DFT results

Formula; Symmetry; System; Theory; Remark; Result; expt.
Sn4GeS5Se5; Cm; -; r2SCAN+D3(BJ); doubtful; hole mass (harmonic mean over directions) 0.671 m_e; -
cubic perovskite BaFeO₃; -; -; r2SCAN; -; "density of states within about 0.4 eV of the Fermi level 0.166 states/eV per atom; largest spin moment on one atom 3.354 μB"; -
SnMoSe₄; Cm, No. 8; nanosheet, thickness of 4 layers; r2SCAN+rVV10; -; work function 5.60 eV; -
Pb4SnSe4Te; Cm; -; r2SCAN; -; "lattice constant a 7.615 Å; lattice constant b 4.397 Å; lattice constant c 18.12 Å"; -
BaNi₂SnSb; P4/nmm, No. 129; (100) surface plane, 6.8 Å thick; PBEsol; -; surface energy 0.89 J/m2; -
Co₄Ag₅Cu₃; P3m1, No. 156; -; optB88-vdW; doubtful: it includes the strain energy of another functional's geometry; formation energy 0.22 eV/atom; -
NaCaCoH6; F-43m; (110) surface, 7.3 Å film; PBEsol; -; surface energy 0.62 J/m2; -
Ca₃Ag₂Al₇; R3̄m, No. 166; -; HSE06; -; density of states within about 0.4 eV of the Fermi level 0.304 states/eV per atom; -
HgZnSSe; R3m, No. 160; (112̄0) surface plane, 8.1 Å thick; HSE06; -; calculated smallest direct gap 2.092 eV; -
Ni₆Cu₇Al; Amm2, No. 38; Zn_Ni (site 1 of 6), Zn doping level: 8.33%; PBEsol; -; "density of states within about 0.4 eV of the Fermi level 0.875 states/eV per atom; spin polarisation near the Fermi level -1.66 %; net spin moment of the cell 0.195 μB; largest spin moment on one atom 0.048 μB"; -
Li₂CaY₃S₆; C2/m, No. 12; -; r2SCAN; -; volume 21.0 Å³/atom; -
Hf3Pd4Ge2Si2; C2/m; neutral Si-on-Pd antisite, 33-atom cell; HSE06; -; density of states within about 0.4 eV of the Fermi level 0.285 states/eV per atom; -
SiP; R3̄m, No. 166; nanosheet, 1 ML; HSE06+D3; -; calculated smallest direct gap 3.186 eV; bulk SiP (Cmc21): band gap 1.71 eV
Tl₂PdBr₄; P4/mmm, No. 123; V_Br⁰, 28-atom supercell; PBEsol+DMFT; -; "largest lasting moment of a d shell in the paramagnet 0.760 μB; largest instantaneous moment of a d shell 0.903 μB"; -
GaSn₇Si₆Ge₁₀; P1, No. 1; pair in the close arrangement; SOGGA; doubtful: it includes the strain energy of another functional's geometry; interaction energy of the pair (negative for attraction) 0.197 eV; -
MgZn₃Sn₂SO₇; P1, No. 1; distant dopant pair; r2SCAN; doubtful: the reference from which the result counts may be unsound; interaction energy of the pair (negative for attraction) -0.422 eV; -
Ta₄Al₂CN; P3̄m1, No. 164; S_N, substituted fraction x = 1/4; LDA; -; density of states within about 0.4 eV of the Fermi level 0.373 states/eV per atom; -
MgHfTiAg; Cmm2, No. 35; -; WC; -; calculated band gap 0.00 eV; -
RbIO₂F₂; Pca2₁, No. 29; -; HSE06; -; calculated smallest direct gap 5.992 eV; -
Nb₂CuSn; P4/mmm, No. 123; V_Sn⁰, 32-atom cell, chemical potentials of the pure elements; PBEsol+SOC; doubtful: it includes the strain energy of another functional's geometry; formation energy 3.66 eV; -
tetragonal perovskite SrHfO₃; -; Sb_Hf, substituted fraction x = 1/6; r2SCAN; -; substitution energy 8.21 eV; -
BaLaAgS₃; Cmcm, No. 63; Sb_S (5-fold site), substituted fraction x = 1/18; B3PW91; doubtful; calculated widest gap near the Fermi level 0.911 eV; -
Mg₄YCu₂; R3̄m, No. 166; (101̄1) surface plane, 8.1 Å thick; r2SCAN+SOC; -; work function 3.67 eV; -
BaAs₂Te₂Se₆; P1̄, No. 2; (110) surface plane, 8.6 Å thick; HSE06; -; calculated smallest direct gap 1.804 eV; -
MgNi₂P₂; I4/mmm, No. 139; Pt_Ni, substituted fraction x = 1/10; LDA; -; density of states within about 0.4 eV of the Fermi level 0.413 states/eV per atom; -
MgPt₅Zn₄; P4/mmm, No. 123; (101) surface plane, 8.5 Å thick; SevenNet-0 (machine-learned potential); -; surface energy 1.55 J/m2; -
PdNiCuIn₂; P3m1, No. 156; -; r2SCAN+rVV10; -; density of states within about 0.4 eV of the Fermi level 0.447 states/eV per atom; -
CaAg8Zn4; C2/m; neutral Ca interstitial, 26-atom cell; r2SCAN; -; density of states within about 0.4 eV of the Fermi level 0.313 states/eV per atom; -
Ge8SSe5Te2; Pm; Bi substituting for Te (site 2 of 2), 1 in 4; SCAN; doubtful: it includes the strain energy of another functional's geometry; substitution energy 1.40 eV; -
La₃W₂N₆; I4/mmm, No. 139; (101) surface plane, 7.8 Å thick; rev-vdW-DF2; -; calculated band gap 0.00 eV; -
NaBaNb₂O₆; P4/mmm, No. 123; Sr_Ba, Sr doping level: 25%; r2SCAN; -; "lattice constant a 5.683 Å; lattice constant c 4.025 Å; mean distance from the doped site to its 12 nearest neighbours 2.803 Å; change in volume per atom -0.647 %"; -
K2Al2SeSTe2; C2; -; AM05; -; calculated band gap 2.61 eV; -